Computed values

With LDA, we obtain for rock-salt RbBr (space group Fm-3m, No. 225) a shear modulus (Hill average) of 8.19 GPa, a Young's modulus (Hill average) of 21.42 GPa, an elastic constant C11 of 46.62 GPa, an elastic constant C12 of 4.57 GPa, an elastic constant C44 of 3.82 GPa and a highest zone-centre vibration of the computed cell of 105.5 cm⁻¹. When RbBr (Fm-3m) is measured, the shear modulus is 6.46 GPa, the Young's modulus is 16.71 GPa (NaCl structure, polycrystal, 298 K, Voigt-Reuss-Hill average of single-crystal constants, from single-crystal elastic constants), the C11 is 32.57 GPa (single crystal, 260 K), the C12 is 4.74 GPa (NaCl structure, single crystal, 4.2 K, adiabatic) and the C44 is 3.84 GPa (300 K).
With PET-OMat-S (machine-learned potential), we obtain for VZr2N3 (space group P-3m1, No. 164) a shear modulus (Hill average) of 125.1 GPa, a Young's modulus (Hill average) of 318.8 GPa, an elastic constant C11 of 377.6 GPa, an elastic constant C12 of 143.8 GPa, an elastic constant C13 of 174.2 GPa and an elastic constant C33 of 380.5 GPa.
Calculations on KCl with r2SCAN yield a shear modulus (Hill average) of 10.47 GPa, a Young's modulus (Hill average) of 26.32 GPa, an elastic constant C11 of 45.47 GPa, an elastic constant C12 of 4.32 GPa and an elastic constant C44 of 6.42 GPa. Experimentally, KCl (Fm-3m) has a shear modulus of 9.4 GPa (sylvite, isotropic polycrystal average), a Young's modulus of 24.25 GPa (NaCl structure, polycrystal, 298 K, Voigt-Reuss-Hill average of single-crystal constants, from single-crystal elastic constants), a C11 of 40.69 GPa (NaCl type, single crystal, 298 K, adiabatic), a C12 of 6.6 GPa (300 K) and a C44 of 6.2 GPa (rock-salt, single crystal, 293 K).
Calculations on Cd2ZnS3 (space group Imm2, No. 44) with PBEsol yield a shear modulus (Hill average) of 21.80 GPa, a Young's modulus (Hill average) of 58.99 GPa, a Poisson's ratio (Hill average) of 0.353, a longitudinal speed of sound in a polycrystal of 4.519 km/s and a transverse speed of sound in a polycrystal of 2.156 km/s.
Calculations on zircon LuVO4 with PBEsol yield a shear modulus (Hill average) of 54.87 GPa, a Young's modulus (Hill average) of 146.4 GPa, an elastic constant C11 of 268.3 GPa, an elastic constant C12 of 56.06 GPa, an elastic constant C13 of 92.76 GPa and an elastic constant C33 of 317.1 GPa.
Calculations on CuAl3 (space group R-3m, No. 166) with PET-OMAD-S (machine-learned potential) yield a shear modulus (Hill average) of 25.47 GPa, a Young's modulus (Hill average) of 69.46 GPa, an elastic constant C11 of 115.1 GPa, an elastic constant C12 of 50.37 GPa, an elastic constant C13 of 78.78 GPa and an elastic constant C33 of 136.9 GPa.
Calculations on HfSc3N4 (space group Pm-3m, No. 221) with PET-OMAD-S (machine-learned potential) yield a shear modulus (Hill average) of 177.2 GPa, a Young's modulus (Hill average) of 412.9 GPa, a highest zone-centre vibration of the computed cell of 544.1 cm⁻¹, an energy of mixing from HfN and ScN in the Fm-3m structure of -66.59 meV/atom, a Poisson's ratio (Hill average) of 0.165 and a longitudinal speed of sound in a polycrystal of 8.005 km/s.
Calculations on In2AlP2Sb (space group I-4m2, No. 119) with PET-OMAD-S (machine-learned potential) yield a shear modulus (Hill average) of 21.81 GPa, a Young's modulus (Hill average) of 58.44 GPa, an elastic constant C11 of 95.69 GPa, an elastic constant C12 of 37.65 GPa, an elastic constant C13 of 48.90 GPa and an elastic constant C33 of 84.05 GPa.